DFT results

- Sc3CoCu2 [P2/m, monoclinic]: HSE06 hybrid DFT total magnetic moment per atom 0.01 μB per atom
- CaCoPtO6 [P312, trigonal], same cell size and shape as CaIrPtO6: DFT (PBEsol) total magnetic moment per atom 0.32 μB per atom
- VPtSi [Pnma, orthorhombic]: PBEsol+SOC (remark: not the ground state) total magnetic moment per atom 0.30 μB per atom
- Fe4Ir [I4/m, tetragonal], uniaxial strain ε = +2% along [110]: r2SCAN meta-GGA total magnetic moment per atom 2.41 μB per atom
- Mo2AlSb3 [P-4m2, tetragonal]: optB86b-vdW+SOC total magnetic moment per atom 0.17 μB per atom
- ErFe2Si2 [I4/mmm, tetragonal]: r2SCAN meta-GGA (remark: doubtful: the cell isn't fully relaxed) total magnetic moment per atom 1.03 μB per atom
- Fe3CoNi [Cmcm, orthorhombic]: r2SCAN meta-GGA total magnetic moment per atom 2.17 μB per atom
- Mn2CoGa [F-43m, cubic]: mBEEF total magnetic moment per atom 2.00 μB per atom [expt.: saturation moment per atom 0.495 μB (polycrystal, 5 K, SQUID)]
- VAu4 [C2/m, monoclinic]: HSEsol total magnetic moment per atom 0.00 μB per atom [expt.: VAu4 (I4/m): saturation moment per atom 0.2013 μB (pulsed-field magnetization)]
- CrPt2Pd [P4/mmm, tetragonal]: HSE06 hybrid DFT total magnetic moment per atom 0.68 μB per atom
- Fe3CoNi2 [Pmmm, orthorhombic]: optPBE-vdW total magnetic moment per atom 1.75 μB per atom
- TiCd2 [P6/mmm, hexagonal]: r2SCAN meta-GGA total magnetic moment per atom 0.46 μB per atom
- WRe2S5Te [P3m1, trigonal]: r2SCAN+rVV10 (remark: doubtful) total magnetic moment per atom 0.12 μB per atom
- antiperovskite Mn3HgN [Pm-3m]: LDA (VWN) (remark: not the ground state) total magnetic moment per atom 1.84 μB per atom
- BaMnO2 [Cmcm, orthorhombic], same cell size and shape as BaCuO2: r2SCAN meta-GGA total magnetic moment per atom 0.92 μB per atom
- Mg3Mn3Se4Te2 [P3m1], +3% biaxial strain in the (0001) plane: v2-sregTM (remark: not the ground state) total magnetic moment per atom 1.25 μB per atom